{"compound": "AgPdScY", "space_group": "Amm2", "method": "DFT (PBEsol)", "VRH Poisson's ratio": 0.367, "longitudinal sound velocity vl (polycrystalline) [km s⁻¹]": 4.159, "polycrystalline transverse sound velocity [km s⁻¹]": 1.904, "Debye temperature from elastic wave velocities [K]": 232.2}
{"compound": "ordered VW0.5Mo0.5", "space_group": "Fm-3m", "method": "r2SCAN meta-GGA", "lowest Γ-point phonon frequency excluding acoustic modes (imaginary reported as negative) [cm⁻¹]": 192.8}
{"compound": "Al3InSb2As2", "space_group": "P3m1", "method": "TASK", "average electron effective mass [m₀]": 0.20}
{"compound": "chalcopyrite AlCuTe2", "system": "-2.4% biaxial (001) strain at constant perpendicular cell length", "method": "HSE06 hybrid DFT", "nearest-neighbor distance averaged over all atoms [Å]": 2.567, "smallest first-neighbour distance of aluminum [Å]": 2.598, "first-shell Al bond distance (max.) [Å]": 2.598}
{"compound": "3R-TaS2", "system": "-2% uniaxial deformation along [0001]", "method": "HSE06+D3(BJ)", "remark": "without LO-TO splitting", "highest Γ-point phonon frequency [cm⁻¹]": 427, "experimental value": "unstrained TaS2 (2H, P63/mmc): highest zone-centre phonon 404 cm⁻¹ (single crystal, 300 K, Raman spectroscopy)"}
{"compound": "VZrN", "space_group": "P3m1", "method": "DFT (PBEsol)", "remark": "without LO-TO splitting", "highest Γ-point phonon frequency [cm⁻¹]": 540}
{"compound": "Ni4Cr", "space_group": "I4/m", "method": "DFT (PBEsol)", "V/N [Å³ per atom]": 10.4}
{"compound": "Ni2PdCo", "space_group": "R3m", "method": "PET-OMat-S (machine-learned potential)", "remark": "without LO-TO splitting", "highest Γ-point phonon frequency [cm⁻¹]": 295}